Computed values

| Compound | Symmetry | Case | Theory | Remark | Result | experiment |
|---|---|---|---|---|---|---|
| ZnEuGe | Immm | - | GGA-PBEsol | - | net spin moment 2.3 μB per atom | ZnEuGe (hexagonal ZrBeSi-type, P63/mmc): saturation moment per atom 2.333 μB (single crystal, in a saturating field, 1.8 K, SQUID magnetometry) |
| ordered AlAs$_{0.25}$Sb$_{0.75}$ | Cm | -1.5% biaxial strain parallel to (010) | GLLB-SC | - | conduction-band effective mass 0.32 m_0 | - |
| Ni$_{4}$Re | I4/m | - | r²SCAN | doubtful | N(E) within ~0.2 eV of E$_{F}$ 0.554 states/eV per atom | - |
| W$_{3}$NbC$_{4}$ | Imm2 | +3% biaxial (100) strain at constant perpendicular cell length | GGA-PBE | - | N(E) within ~0.2 eV of E$_{F}$ 0.409 states/eV per atom; E$_{strained}$ − E$_{unstrained}$ 49.83 meV per atom; mean in-plane normal stress in the tension-positive convention 23.20 GPa | - |
| AuMg$_{3}$ | P6$_{3}$/mmc | - | GGA-PBE | - | N(E) within ~0.2 eV of E$_{F}$ 0.309 states/eV per atom | - |
| TaBiSr$_{2}$O$_{6}$ | P4/mmm | - | GGA-PBEsol | - | formation energy -2.4 eV atom⁻¹ | - |
| zirconium(IV) oxide | Pca2$_{1}$ | +3% strain along [010], no Poisson relaxation | HSE06@PBE | - | calculated band gap 5.7 eV | unstrained ZrO2 (phase not stated): band gap 5.8 eV (indirect) |
| Ti$_{2}$PbSrO$_{6}$ | Fm$\bar{3}$m | - | SevenNet-0 (machine-learned potential) | without LO-TO splitting | top zone-centre optical mode 784 1/cm | - |
| Tl9Sb2AsS9 | P3m1 | +3% biaxial strain in the (11-20) plane | GGA-PBE | doubtful | reciprocal of the direction-averaged inverse hole effective mass 1.631 m_0 | - |
| germanium | Ia$\bar{3}$ | -3% biaxial strain parallel to (111) | GGA-PBE | - | N(E) within ~0.2 eV of E$_{F}$ 0.210 states/eV per atom; E$_{strained}$ − E$_{unstrained}$ 15.50 meV per atom; mean in-plane normal stress in the tension-positive convention -3.820 GPa | - |
| TiZrHf$_{2}$O$_{8}$ | Cm | -1% biaxial strain parallel to (010) | r²SCAN | - | lattice parameter along the a axis 10.93 Å; b-axis length 3.979 Å; unit-cell edge length c 7.790 Å; ρ$_{calc}$ 6.537 g/cm³; average nearest-neighbor distance ⟨d$_{NN}$⟩ 1.996 Å; shortest Ti–X distance (X in the first shell) 1.915 Å | - |
| HfGeO4 | R-3m | - | SCAN | doubtful | reciprocal of the direction-averaged inverse hole effective mass 2.349 m_0 | - |